{"compound": "HfZr2Rh6Ga3", "space_group": "No. 71", "method": "r2SCAN meta-GGA", "formation energy per atom [eV atom⁻¹]": -0.96}
{"compound": "Ba3InO5", "space_group": "No. 140", "method": "r2SCAN meta-GGA", "formation energy per atom [eV atom⁻¹]": -2.30}
{"compound": "thortveitite-type lutetium pyrosilicate", "system": "P = 4 GPa", "method": "DFT (PBEsol)", "calculated Eg (direct) [eV]": 4.709, "measured": "Lu2Si2O7 (C2/m) at ambient pressure: optical gap 7.15 eV (10 K, exciton peak in synchrotron VUV luminescence excitation)"}
{"compound": "LiCdP", "space_group": "No. 166", "method": "DFT (PBEsol)", "formation energy per atom [eV atom⁻¹]": -0.42}
{"compound": "SrLi2GeS2Se2", "space_group": "No. 5", "system": "under biaxial strain of -1% in the (001) plane", "method": "r2SCAN meta-GGA", "strain energy per atom [meV per atom]": 1.252, "half-trace of the in-plane stress tensor (compression negative) [GPa]": -0.900}
{"compound": "PtPd3Ge2Si2", "space_group": "No. 38", "method": "DFT (PBEsol)", "N(E) within ~0.2 eV of EF [states/eV per atom]": 0.217, "G_VRH [GPa]": 56.14, "VRH-averaged elastic modulus E [GPa]": 151.1, "Voigt-Reuss-Hill Poisson ratio ν_VRH": 0.346, "longitudinal acoustic velocity (polycrystalline average) [km s⁻¹]": 4.868, "polycrystalline shear wave velocity [km s⁻¹]": 2.362}
{"compound": "FeIrRh3", "space_group": "Cm", "method": "PET-OMat-S (machine-learned potential)", "remark": "not the ground state", "B0 [GPa]": 216}
{"compound": "CoCuAl5", "space_group": "No. 8", "method": "DFT-LDA", "N(E) within ~0.2 eV of EF [states/eV per atom]": 0.444}
{"compound": "YMgLa2", "space_group": "No. 225", "method": "BLYP", "remark": "without LO-TO splitting", "top zone-centre optical mode [1/cm]": 159}
{"compound": "ZnAl2Se4", "space_group": "P-42m", "system": "+1.5% uniaxial strain along [110], other dimensions held", "method": "r2SCAN meta-GGA", "strain energy per atom [meV per atom]": 1.784, "uniaxial stress σ (positive in tension) [GPa]": 1.571}
{"compound": "gallium(III) nitride", "space_group": "No. 136", "method": "DFT-LDA", "volume [A^3/atom]": 12.0, "measured": "GaN (P63mc): volume 11.52 Å³/atom (diffraction)"}
{"compound": "Sr2AuP", "space_group": "No. 225", "method": "SOGGA", "remark": "without LO-TO splitting", "top zone-centre optical mode [1/cm]": 160}